Calculated properties

| Compound | Space group | System | experimental value | Functional | Remark | Result |
|---|---|---|---|---|---|---|
| hexagonal Fe6SiGe2 | P-62m | (10-10) face, 16.7 Å film | - | PBEsol | - | mean distance to the closest neighbouring atom 2.350 Å; height difference between the highest and lowest nuclei in the film 15.34 Å; shortest interatomic distance d_min 2.253 Å |
| tetragonal V5Cr3 | P4/mmm | (110) face, 10.2 Å film | - | HSE12s | - | theoretical E_gap 0.0 eV |
| monoclinic BaSnZnSb2 | Cc | - | - | r²SCAN | - | cell parameter a 4.751 Å; cell length b 17.87 Å; cell parameter along the c axis 7.489 Å |
| orthorhombic Ag7Cu | Cmmm | (100) face, 15.5 Å film | - | optPBE-vdW | - | near-Fermi-level density of states (DOS, window half-width ≈ 0.2 eV) 0.265 states/eV per atom |
| trigonal TlCdSbCl6 | P312 | (11-20) face, 3.4 Å film | - | r²SCAN | - | conduction band minimum below the vacuum level 4.2 eV |
| AuPO4 | C2/c | Pt substituting for Au, 1 in 6 | - | r2SCAN+rVV10 | - | total spin moment per cell 1 Bohr magnetons; largest local spin magnetic moment μ_spin 0.497 Bohr magnetons |
| monoclinic EuIn4 | C2/m | (100) face, 11.1 Å film | - | PBEsol | doubtful | near-Fermi-level density of states (DOS, window half-width ≈ 0.2 eV) 0.667 states/eV per atom |
| monoclinic Cs2Cd2SPo2 | C2/m | - | - | PET-MAD-S 1.6 (machine-learned potential) | - | atomic volume 39 Å^3/atom |
| trigonal RuRh2Ga3 | P-3m1 | (10-10) face, 11.0 Å film | - | r²SCAN | - | mean distance to the closest neighbouring atom 2.528 Å; height difference between the highest and lowest nuclei in the film 9.730 Å; shortest interatomic distance d_min 2.453 Å |
| Co8Cu | I4/mmm | (001) surface, 3.5 Å film | - | r²SCAN | - | surface energy 2.4 J/m^2 |
| cubic PtGe2 | Fm-3m | - | - | PBEsol | without LO-TO splitting | highest-frequency Γ mode without LO–TO splitting 171 cm⁻¹ |
| monoclinic ZrS3 | P21/m | Ga at the Zr position (Ga(Zr)), 1 in 8 | - | HSE06 | - | theoretical gap between the highest occupied and lowest unoccupied levels 0.834 eV; total spin moment per cell 1 Bohr magnetons; largest local spin magnetic moment μ_spin 0.148 Bohr magnetons |
| orthorhombic Cu4Zn2SnGeSe8 | Amm2 | - | - | HSE06 | - | theoretical E_gap 0.7 eV |
| rhombohedral CoPdGe4 | R-3m | Ga at the Co position (Ga(Co)), 1 in 4 | - | HSE06 | - | near-Fermi-level density of states (DOS, window half-width ≈ 0.4 eV) 0.294 states/eV per atom |
| tetragonal Ba3IrO7 | P4/mbm | (100) face, 3.9 Å film | - | PBEsol | - | surface energy 0.5 J/m^2 |
| SrV2O5 | P21/m | neutral O vacancy (next to 1 V), 32-atom cell | - | vdW-DF-cx | - | total spin moment per cell 2 Bohr magnetons; largest local spin magnetic moment μ_spin 2.417 Bohr magnetons |
| AlB2-type YB2 | - | (10-11) face, 11.4 Å film | - | HSE12 | - | near-Fermi-level density of states (DOS, window half-width ≈ 0.2 eV) 0.235 states/eV per atom |
| Ti4CuSi4 | C2/m | (010) surface, 7.2 Å film | - | MACE-MPA-0 (machine-learned potential) | - | surface energy 2.1 J/m^2 |
| monoclinic TiNb5Co8Ag2 | P2/m | - | - | r²SCAN | doubtful | mixing energy relative to Ti3Co4Ag and Nb3Co4Ag in the R-3m structure -17.48 meV atom⁻¹ |
| monoclinic ScZr2Au6 | C2/m | - | - | PBEsol | without LO-TO splitting | highest-frequency Γ mode without LO–TO splitting 226 cm⁻¹ |
| triclinic ZrW6B7 | P-1 | close pair | - | r2SCAN+SOC | doubtful: it includes the strain energy of another functional's geometry | pair interaction energy E_int (negative values indicate attraction) 0.086 eV |
| orthorhombic La2In | Pnma | (001) face, 9.8 Å film | - | BLYP | doubtful: it includes the strain energy of another functional's geometry | surface energy 0.7 J/m^2 |
| tetragonal Co2CuAl2 | I4/mmm | (110) face, 6.0 Å film | - | r²SCAN | doubtful | WF 4.6 eV |
| tetragonal Rb4OBr2 | I4/mmm | (100) face, 13.5 Å film | - | LDA | doubtful: it includes the strain energy of another functional's geometry | surface energy 0.2 J/m^2 |
| rhombohedral CsLiTlBi | R3m | (11-20) face, 9.8 Å film | - | PBEsol | - | conduction band minimum below the vacuum level 2.8 eV |
| tetragonal VPt7 | I4/mmm | (100) face, 5.8 Å film | - | r²SCAN | - | surface energy 2.2 J/m^2 |
| Na3Ce2C4O12F | P63/mmc | - | volume 11.51 Å³/atom (diffraction) | PBEsol | - | atomic volume 11 Å^3/atom |
| triclinic HfMoZrSnSe8 | P-1 | - | - | r2SCAN+rVV10 | - | density 6.242 g/cc; mean distance to the closest neighbouring atom 2.608 Å; cell parameter a 7.138 Å; cell length b 7.185 Å; cell parameter along the c axis 7.455 Å; avg. distance from Sn to its 6 NNs 2.728 Å |
| tetragonal SrTa2Nb2O6 | P4/mmm | neutral O vacancy defect (Vac(O)) (3-fold site), 33-atom cell | - | PBEsol | - | near-Fermi-level density of states (DOS, window half-width ≈ 0.4 eV) 0.279 states/eV per atom |
| monoclinic Sc8P3S4 | C2/m | neutral P vacancy defect (Vac(P)) (site 2 of 2), 30-atom cell, from the pure elements | - | PBEsol | - | defect formation enthalpy ΔHf 3.3 eV |
| Fe2Nb2O7 | C2/m | (010) surface, 4.0 Å film | - | HSE06 | - | theoretical E_gap 2.8 eV |
| tetragonal Sr2HFCl2 | P-4m2 | Br at the Cl position (Br(Cl)), 1 in 16 | - | optB88-vdW | - | ΔE_sub 0.5 eV |